First-principles data

TaNbSi in P3m1 by DFT (r2SCAN) → lowest Γ-point phonon frequency excluding acoustic modes (imaginary reported as negative) 137.2 1/cm, phonon-limited in-plane resistivity ρab at 300 K 18.72 micro-ohm cm, phonon-limited resistivity along the c axis at 300 K 29.14 micro-ohm cm, electron-phonon coupling constant λ 0.439, electronic MFP λe (T = 300 K) 7.657 nm
NbSiC2 in #115 by PET-OMAD-S (machine-learned potential) (remark: without LO-TO splitting) → maximum zone-center phonon frequency (no LO-TO splitting) 763 1/cm
TiMoSiC in #186 by DFT (PBEsol) → room-temperature resistivity 28.6 micro-ohm cm
Rb3TaO8 in #121 by HSE06@PBE → calculated E_gap 5.56 eV
GaScN2 in #156 by DFT (LDA) → calculated Eg^dir 2.290 eV
Ca3Ag in Pm-3m by DFT (PBEsol) (remark: doubtful: the cell and its end members may not have kept one structure) → alloy formation energy referenced to the Fm-3m phases of calcium and silver -28.10 meV/atom
Ag3Sn in #164 by DFT (LDA) → calculated E_gap 0.00 eV; vs measured: Ag3Sn (Pmmn): band gap = 0 eV (a metal, no gap)
chalcopyrite ZnSnAs2 in #122 by DFT (PBEsol) → K0 61 GPa
TlSe-type TlInTe2 in #140 by DFT (PBEsol) → shear modulus (VRH average) 15.67 GPa, Young's modulus (Voigt–Reuss–Hill average) 39.37 GPa, C11 40.59 GPa, C12 17.70 GPa, C13 16.73 GPa
BeTe in #216 by mBJ → electron effective mass m* 0.41 m_e
hcp Zr by DFT (PBE) → DOS near EF (about ±0.2 eV) 1.016 states/eV per atom, ⟨vF⟩ 2.910 10⁵ m/s, shear modulus (VRH average) 33.94 GPa, Young's modulus (Voigt–Reuss–Hill average) 90.87 GPa, C11 143.7 GPa, C12 64.97 GPa; vs measured: shear modulus = 35.8 GPa (polycrystal), Young's modulus = 98 GPa (hcp), C11 = 143.4 GPa (single crystal, ultrasonic), C12 = 74 GPa (hexagonal, single crystal, 298 K)
Ge3Si in #156 by GFN1-xTB (tight binding) → average volume per atom 23.7 Å³/atom